Calculated properties

Crystal, Space group, Case, Method, Remark, Result, observed
BaSrRhGe, R3m, -2% biaxial strain in the (0001) plane, DFT (PBEsol), -, DOS within ~0.2 eV of EF 1.073 states/eV per atom; strain energy Es 7.906 meV per atom; mean biaxial stress (tension positive) -1.865 GPa, -
monoclinic GaB4AsSb4, Cm, -, DFT (PBEsol), -, atomic volume 19 Å³/atom, -
P, Pa-3, -, rev-vdW-DF2, -, atomic volume 33 Å³/atom, "P (Cmce): volume = 19.03 Å³/atom (293 K, diffraction)"
güggenite (MgCu2O3), -, -, DFT-LDA, -, atomic volume 9 Å³/atom, volume = 9.94 Å³/atom (diffraction)
orthorhombic Ba3CdO4, Cmmm, -, TPSS, doubtful, hole conductivity effective mass (directional harmonic mean) 0.856 m0, -
orthorhombic AuCuNiSn, Ama2, -, v2-sregTM, -, DOS within ~0.2 eV of EF 0.458 states/eV per atom, -
CsPtF6, R-3m, -, PET-MAD-S 1.6 (machine-learned potential), -, C44 1.91 GPa; ν (Hill average) 0.343, -
monoclinic Ti2Nb6C4AsP3, Cm, -, DFT (PBEsol), -, atomic volume 13 Å³/atom, -
orthorhombic Au2GaSb2, Cmc21, -, v2-sregTM, -, calculated band gap 0.0 eV, -
rhombohedral B2AsSb, R3m, -, SG4, -, bulk modulus B 123 GPa, -
tetragonal BaAgPSe4, I-4, -, DFT (PBEsol), doubtful: it relaxed to a cell whose proportions differ from the given one's by over 8%; without LO-TO splitting, highest optical phonon frequency at Γ 410 cm⁻¹, -
tetragonal Ba2YAgO4, P4/mmm, at 5 GPa, HSEsol, -, atomic volume 19 Å³/atom, -
Hf2CS MAX phase, -, -, DFT (r2SCAN), -, bulk modulus B 187 GPa, -
Pt2In, P63/mmc, at 10 GPa, DFT (r2SCAN), -, atomic volume 16 Å³/atom, -
monoclinic Hf3SSe3Te2, Cm, "-2.25% uniaxial strain along [010], other dimensions held", MS1, -, DOS within ~0.2 eV of EF 0.117 states/eV per atom, -
tetragonal Rb2AgAuH6, I4/mmm, -, DFT (PBEsol), -, atomic volume 15 Å³/atom, -
cubic FeIrNiGa, F-43m, -, DFT (r2SCAN), -, DOS within ~0.2 eV of EF 0.870 states/eV per atom; Fermi-surface average of vF 2.869 10⁵ m/s; spin polarisation near the Fermi level -57.20 %; largest on-site spin moment 3.246 μ_B, -
Pt3AgCu4, Pmm2, "-3% uniaxial strain along [010], other dimensions held", optB88-vdW, -, calculated band gap 0.0 eV, -
monoclinic Ca2BiSbO6, C2/m, on the lattice of Ba2BiSbO6, DFT (PBEsol), -, hole conductivity effective mass (directional harmonic mean) 1.428 m0, -
cubic perovskite rubidium lead trichloride, Pm-3m, -, WC, -, atomic volume 36 Å³/atom, -
trigonal HfSi2C3, P3m1, -, DFT-LDA, doubtful: it includes the strain energy of another functional's geometry, enthalpy of formation 0.5 eV per atom, -
elpasolite cesium silver bismuth bromide, -, "+2.4% biaxial strain in the (001) plane, other dimensions held", DFT (PBEsol), -, hole conductivity effective mass (directional harmonic mean) 0.351 m0; strain energy Es 6.717 meV per atom; mean biaxial stress (tension positive) 1.213 GPa, -
rhombohedral Y3C2, R-3m, -, SevenNet-0 (machine-learned potential), without LO-TO splitting, highest optical phonon frequency at Γ 484 cm⁻¹, -
D03 triiron silicide, -, spins alternating (110) planes, rev-vdW-DF2, doubtful: it includes the strain energy of another functional's geometry, ΔE relative to the FM-initialized calculation 95.40 meV per Fe atom, -